When Zn5S2SeTe2 (Cm) (biaxially strained by -1% in the (001) plane) is calculated with DFT-HSE06 (remark: without LO-TO splitting), the highest phonon wavenumber at q = 0 (without LO–TO splitting) is 307 cm-1.
When Al2P (P-3m1) is calculated with DFT-r2SCAN (remark: without LO-TO splitting), the highest phonon wavenumber at q = 0 (without LO–TO splitting) is 368 cm-1.
We ran DFT-r2SCAN on Ti3Cu4 (I4/mmm) (biaxially strained by -1% in the (001) plane) (remark: without LO-TO splitting) and found that its highest phonon wavenumber at q = 0 (without LO–TO splitting) is 326 cm-1.
We ran PET-OMat-S (machine-learned potential) on BaAu2SnTe4 (I222) (remark: without LO-TO splitting) and found that its highest phonon wavenumber at q = 0 (without LO–TO splitting) is 177 cm-1.
We ran MACE-MPA-0 (machine-learned potential) on In2Al5As4Bi3 (R3m) (uniaxially strained by -0.8% along [1-100]) (remark: without LO-TO splitting) and found that its highest phonon wavenumber at q = 0 (without LO–TO splitting) is 342 cm-1.
When AgBi3S6 (P-1) (uniaxially strained by -0.8% along [010]) is calculated with PET-OMat-S (machine-learned potential) (remark: without LO-TO splitting), the highest phonon wavenumber at q = 0 (without LO–TO splitting) is 312 cm-1.
When ordered InP0.5Sb0.5 (I-42d) is calculated with PET-MAD-S 1.6 (machine-learned potential) (remark: without LO-TO splitting), the highest phonon wavenumber at q = 0 (without LO–TO splitting) is 307 cm-1.
When Al6P5As (C222) (uniaxially strained by +0.8% along [010]) is calculated with DFT-PBEsol (remark: without LO-TO splitting), the highest phonon wavenumber at q = 0 (without LO–TO splitting) is 443 cm-1.
We ran DFT-r2SCAN on InAl2As2Sb (Pm) (remark: without LO-TO splitting) and found that its highest phonon wavenumber at q = 0 (without LO–TO splitting) is 354 cm-1.
We ran DFT-HSE06 on CsCl-type PdCu (biaxially strained by -0.5% in the (111) plane) (remark: without LO-TO splitting) and found that its highest phonon wavenumber at q = 0 (without LO–TO splitting) is 214 cm-1.
We ran MACE-MPA-0 (machine-learned potential) on MgHfPd2 (P4/mmm) (remark: without LO-TO splitting) and found that its highest phonon wavenumber at q = 0 (without LO–TO splitting) is 260 cm-1.
We ran DFT-PBEsol on Mg2Cd3S3Te2 (R3m) (-0.8% uniaxial strain along [11-20]) (remark: without LO-TO splitting) and found that its highest phonon wavenumber at q = 0 (without LO–TO splitting) is 363 cm-1.
We ran DFT-HSE06 on Ba2CuO2F2 (I4/mmm) (shear strain of +3.6% between the [110] and [001] directions) (remark: without LO-TO splitting) and found that its highest phonon wavenumber at q = 0 (without LO–TO splitting) is 519 cm-1.
When ZnGe4O9 (C2) is calculated with DFT-PBEsol (remark: without LO-TO splitting), the highest phonon wavenumber at q = 0 (without LO–TO splitting) is 898 cm-1.
When Rh2Zr3Cd (Fmmm) (in the unit cell of Rh2CdIn3) is calculated with DFT-HSE06 (remark: without LO-TO splitting), the highest phonon wavenumber at q = 0 (without LO–TO splitting) is 245 cm-1.
When alpha-PbO2-type GeO2 (Pbcn) is calculated with DFT-r2SCAN (remark: without LO-TO splitting), the highest phonon wavenumber at q = 0 (without LO–TO splitting) is 821 cm-1. In experiments on GeO2 (rutile-type, P42/mnm), the highest zone-centre phonon is 873 cm⁻¹ (300 K, micro-Raman spectroscopy).
When n = 3 Ruddlesden–Popper Sr4Ti3O10 (biaxially strained by -1.6% in the (110) plane) is calculated with DFT-r2SCAN (remark: without LO-TO splitting), the highest phonon wavenumber at q = 0 (without LO–TO splitting) is 783 cm-1.
When LaAlCN2O2 (P3m1) is calculated with SevenNet-l3i5 (machine-learned potential) (remark: without LO-TO splitting), the highest phonon wavenumber at q = 0 (without LO–TO splitting) is 2157 cm-1.
When ZrGaSi2 (I4/mmm) is calculated with DFT-HSE06 (remark: without LO-TO splitting), the highest phonon wavenumber at q = 0 (without LO–TO splitting) is 296 cm-1.
We ran DFT-PBEsol on Na2Fe2OSe2 (I4/mmm) (remark: without LO-TO splitting) and found that its highest phonon wavenumber at q = 0 (without LO–TO splitting) is 460 cm-1.
We ran vdW-DF2 on CdZnHg2STe3 (Amm2) (remark: without LO-TO splitting) and found that its highest phonon wavenumber at q = 0 (without LO–TO splitting) is 193 cm-1.
We ran PET-MAD-S 1.6 (machine-learned potential) on SrGa2Bi (P4/mmm) (in the unit cell of SrSn2Bi) (remark: without LO-TO splitting) and found that its highest phonon wavenumber at q = 0 (without LO–TO splitting) is 127 cm-1.
When BaNi2P2 (I4/mmm) (at 4.5 gigapascals) is calculated with optPBE-vdW (remark: without LO-TO splitting), the highest phonon wavenumber at q = 0 (without LO–TO splitting) is 334 cm-1.
When ScHBrI (R3m) is calculated with DFT (LDA) (remark: without LO-TO splitting), the highest phonon wavenumber at q = 0 (without LO–TO splitting) is 1008 cm-1.
We ran DFT-PBEsol on ScCo2In (Fm-3m) (remark: without LO-TO splitting) and found that its highest phonon wavenumber at q = 0 (without LO–TO splitting) is 260 cm-1.
When Mg3PCl3 (Pm-3m) is calculated with PET-OMat-S (machine-learned potential) (remark: without LO-TO splitting), the highest phonon wavenumber at q = 0 (without LO–TO splitting) is 320 cm-1.
When In4Al2NSbAs4 (Pm) is calculated with PET-MAD-S 1.6 (machine-learned potential) (remark: without LO-TO splitting), the highest phonon wavenumber at q = 0 (without LO–TO splitting) is 491 cm-1.
When Cu2CdSnS2Se2 (Fmm2) is calculated with PET-MAD-S 1.6 (machine-learned potential) (remark: without LO-TO splitting), the highest phonon wavenumber at q = 0 (without LO–TO splitting) is 301 cm-1.
When Sc3Pt2Sn3 (P-62m) is calculated with DFT-PBEsol (remark: without LO-TO splitting), the highest phonon wavenumber at q = 0 (without LO–TO splitting) is 239 cm-1.
When Mo3WN2 (Pmm2) (+1% uniaxial strain along [001]) is calculated with DFT-PBEsol (remark: without LO-TO splitting), the highest phonon wavenumber at q = 0 (without LO–TO splitting) is 583 cm-1.
We ran SevenNet-l3i5 (machine-learned potential) on BaFeSeO6 (P312) (on the lattice of BaFeTeO6) (remark: without LO-TO splitting) and found that its highest phonon wavenumber at q = 0 (without LO–TO splitting) is 624 cm-1.
When VTe2 (P-6m2) is calculated with r2SCAN+rVV10 (remark: without LO-TO splitting), the highest phonon wavenumber at q = 0 (without LO–TO splitting) is 302 cm-1.